compound & symmetry & theory & ΔH$_{f}$ [eV/atom] & experimental value \\
\hline
Cd31Be8RhTe40 & P1 & r²SCAN+rVV10 & -0.47 & - \\
Ba3CdNb2O9 & P-3m1 & r²SCAN & -2.98 & - \\
Li$_{2}$MgSnS$_{4}$ & No. 31 & r²SCAN & -1.22 & - \\
MgSnF6 & R-3 & r²SCAN & -3.17 & - \\
ZrW17Se36 & P-6m2 & r²SCAN+rVV10 & -0.64 & - \\
Co7Al3 & C2/m & r²SCAN & -0.29 & - \\
NaCu2S2 & P-3m1 & r²SCAN & -0.64 & - \\
spinel CdFe$_{2}$O$_{4}$ & No. 227 & r²SCAN+U+rVV10 & -1.58 & formation enthalpy = -1069.8 kJ/mol \\
BaVO$_{3}$ & No. 1 & r²SCAN+U & -2.89 & - \\
hexagonal Gd2O2S & P-3m1 & r²SCAN & -3.42 & formation enthalpy = -1744 kJ/mol (powder, average of compiled experimental values) \\
CuHgInTe$_{3}$ & No. 8 & HSE06+D3 & -0.28 & - \\
ThPtAl$_{3}$ & No. 107 & r²SCAN & -0.92 & - \\